First-principles data

rigid-ion Morse (force field) gives SrSnO3 [Imma] a volume per atom of 13 Å³/atom. When SrSnO3 (Pnma) is measured, the volume is 13.07 Å³/atom (diffraction).
PBE gives GaYSb2 [P3m1] a volume per atom of 36 Å³/atom.
GFN1-xTB (tight binding) gives SnSi2 [I4/mmm] a volume per atom of 17 Å³/atom.
r2SCAN+D3(BJ) gives demicheleite-(Br) (BiSBr) (+1.2% uniaxial strain along [010]) a volume per atom of 28 Å³/atom. In experiments on unstrained BiSBr (Pnma), the volume is 26.00 Å³/atom (diffraction).
LDA gives TaMoS2Te2 [P3m1] a volume per atom of 21 Å³/atom.
r²SCAN predicts that ZrTa3Nb4N8 [P3m1] (at 9 GPa) has a volume per atom of 11 Å³/atom.
rev-vdW-DF2 gives orthorhombic SiS2 a volume per atom of 24 Å³/atom. Measurements on it find a volume of 24.96 Å³/atom (diffraction).
PBEsol predicts that Co2PtNiSi4 [Pm] (+2.4% uniaxial strain along [010]) has a volume per atom of 12 Å³/atom.
PBE gives Zn2TeS [P4/mmm] a volume per atom of 20 Å³/atom.
rev-vdW-DF2 gives InB3N4 [Pmm2] a volume per atom of 11 Å³/atom.
PBE gives Si2GeO6 [C2] a volume per atom of 14 Å³/atom.
PBE predicts that TiMo [R-3m] (at 6 GPa) has a volume per atom of 16 Å³/atom.
PBEsol gives ScNi2Si2 [I4/mmm] a volume per atom of 14 Å³/atom.
PBEsol gives Lu4NiCd [F-43m] a volume per atom of 23 Å³/atom.
PBEsol gives GaBN2 [R3m] a volume per atom of 9 Å³/atom.
PBE gives HfAlC2 [R-3m] (-1% biaxial strain in the (0001) plane) a volume per atom of 11 Å³/atom.
r²SCAN predicts that Ti3VAl2C2 [P3m1] (+1% biaxial strain in the (0001) plane) has a volume per atom of 13 Å³/atom.
rev-vdW-DF2 predicts that TaSnPt2Te8 [P2/m] (+0.75% biaxial strain in the (001) plane) has a volume per atom of 28 Å³/atom.
SevenNet-l3i5 (machine-learned potential) gives LiNbO3 [P4/mbm] a volume per atom of 12 Å³/atom. When LiNbO3 (R3c) is measured, the volume is 10.55 Å³/atom (diffraction).
PBE predicts that Hg5SSe4 [R3m] has a volume per atom of 30 Å³/atom.
PET-OMat-S (machine-learned potential) gives VPtTe4 [P-3m1] a volume per atom of 27 Å³/atom.
LDA gives GaAl2B3N6 [Amm2] a volume per atom of 11 Å³/atom.
PET-OMAD-S (machine-learned potential) gives MgZnO2 [P4/mmm] a volume per atom of 10 Å³/atom.
LDA predicts that Ga6AlSb7 [Imm2] (at 3 GPa) has a volume per atom of 27 Å³/atom.
LDA gives HgPBr [Cm] a volume per atom of 25 Å³/atom.
PBEsol gives NiFe [R-3m] a volume per atom of 11 Å³/atom. When NiFe (P4/mmm) is measured, the volume is 11.49 Å³/atom (diffraction).
optB88-vdW predicts that Hf3ZrO8 [Amm2] (+1.6% uniaxial strain along [100]) has a volume per atom of 11 Å³/atom.
AM05 predicts that ScInN2 [R-3m] (+0.75% biaxial strain in the (0001) plane) has a volume per atom of 12 Å³/atom.
revPBE+D3(BJ) predicts that 2H-AlP (-1% biaxial strain in the (0001) plane) has a volume per atom of 20 Å³/atom.
PBEsol predicts that Pb5SSe4 [R-3m] has a volume per atom of 28 Å³/atom.
PBEsol gives SnGe3 [P-3m1] (+3% biaxial strain in the (0001) plane) a volume per atom of 27 Å³/atom.
LDA gives Sc2InGaO6 [P-6m2] a volume per atom of 12 Å³/atom.